Fe₃NiSi₄ (R3, rhombohedral); LDA; calculated band gap 0.00 eV
InS₂Sb₃Te₄ (Pm, monoclinic), +1% (001) biaxial strain; HSE06+D3; calculated band gap 0.63 eV
S₁₀Sn₃V₂ (C2/m, monoclinic), in the V₂Sn₃Se₁₀ lattice; rVV10; calculated band gap 0.16 eV
Os2CoGe (F-43m); WC; calculated band gap 0.00 eV
Cl₆Na₃Sc (R3̄, rhombohedral); DD-RSH-CAM; calculated band gap 8.29 eV
La3PbN2 (I4/mmm); PBEsol; calculated band gap 0.00 eV
Se₂Ti (P6₃mc, hexagonal), -1.6% (0001) biaxial strain; LDA; calculated band gap 0.00 eV; vs measured: unstrained Se2Ti (1T, normal state (1x1x1), P-3m1): band gap 0.07 eV (300 K, earlier equilibrium experiments)
BaNiO₈S₂ (R3̄, rhombohedral), in the BaNiSe₂O₈ lattice; PBE0; calculated band gap 6.61 eV
Ag₅Tl₃ (C2/m, monoclinic), in the Ag₅Al₃ lattice; HSE06; calculated band gap 0.00 eV
HgPb₂Sn₃Te₆ (C2/m, monoclinic), uniaxial strain ε = -2.4% along [010]; PBEsol; calculated band gap 0.00 eV
InPd₅ (C2/m, monoclinic); rMS-RPBEl; calculated band gap 0.00 eV
MgNiO₆Sn₂ (R3, rhombohedral), antiferromagnetic order between adjacent (101̄1) planes; r²SCAN50; calculated band gap 7.95 eV
Cs4CdAs2 (R-3m); HSE06; calculated band gap 1.10 eV
Sn2TeS6 (P-31m); HSE06+D3(BJ); calculated band gap 1.38 eV
ordered CaAl₁.₅Ga₂.₅ (Amm2, orthorhombic); HSE12+SOC; calculated band gap 0.00 eV
AsMnOZn (P4/nmm, tetragonal), +−+− spin arrangement; HSE06; calculated band gap 0.00 eV
AlGa₂N₃ (F222, orthorhombic); DD-PBE0; calculated band gap 3.93 eV; vs measured: AlGa2N3 (alloy, P63mc): band gap 4.09 eV (film, photoluminescence peak)
ordered Sc₀.₆In₀.₂Ga₀.₂N (Imm2, orthorhombic); HSE06; calculated band gap 2.14 eV
ClF₆K (R3̄m, rhombohedral), -0.8% (112̄0) biaxial strain; vdW-DF3-opt1; calculated band gap 3.37 eV
As₂Sb₂Te₃ (R3̄m, rhombohedral); r²SCAN+rVV10; calculated band gap 0.00 eV
O₈Se₃Te (Pm, monoclinic), uniaxial strain ε = -1% along [010]; HSE06+D3(BJ); calculated band gap 4.79 eV
OsSe4 (C2/m); TASK; calculated band gap 0.00 eV
Al₃In₂N₇Sc₂ (Cm, monoclinic), uniaxial strain ε = -2.4% along [010]; HSE06; calculated band gap 3.03 eV
InLi₂Y₂ (P4/mbm, tetragonal); r²SCAN-L; calculated band gap 0.00 eV